Computed values

LDA gives NaLiSe (F-43m) (ε_biax = -0.75% in the (001) plane) a cell volume per atom of 20.8 Å^3/atom. r²SCAN gives disodium peroxide (P63/mmc) a cell volume per atom of 15.8 Å^3/atom. As measured, NaO (P-62m) has a volume of 12.48 Å³/atom (diffraction). GGA-PBE predicts that Sm2Fe5Ni12 (R-3m) has a cell volume per atom of 13.0 Å^3/atom. PET-OMat-S (machine-learned potential) predicts that PtSn4 (Ccce) has a cell volume per atom of 24.8 Å^3/atom. In experiments on it, the volume is 23.39 Å³/atom (diffraction). rev-vdW-DF2 gives TiReTe4 (P-6m2) a cell volume per atom of 26.3 Å^3/atom. SCAN gives LuIn2Bi2As (P-6m2) (pressure: 1.5 GPa) a cell volume per atom of 34.3 Å^3/atom. PBE+D3(BJ) gives TaMoS2Se2 (P3m1) a cell volume per atom of 19.3 Å^3/atom. GGA-PBEsol predicts that Ti3C2Si MAX phase has a cell volume per atom of 11.7 Å^3/atom. Measurements on Ti3C2Si (P63/mmc) find a volume of 12.06 Å³/atom (diffraction). GFN1-xTB (tight binding) predicts that W3VS8 (Imm2) (uniaxial strain ε = +0.5% along [100]) has a cell volume per atom of 16.6 Å^3/atom. GGA-PBEsol predicts that silicon(IV) oxide (I41/amd) (pressure: 9 GPa) has a cell volume per atom of 8.3 Å^3/atom. In experiments on SiO2 (P3221) at ambient pressure, the volume is 12.55 Å³/atom (diffraction). GFN1-xTB (tight binding) predicts that SiC4 (R3m) (ε_biax = -1% in the (0001) plane) has a cell volume per atom of 7.5 Å^3/atom. LAK gives CsCl-type caesium iodide a cell volume per atom of 49.4 Å^3/atom. Experiment gives it a volume of 47.62 Å³/atom (diffraction).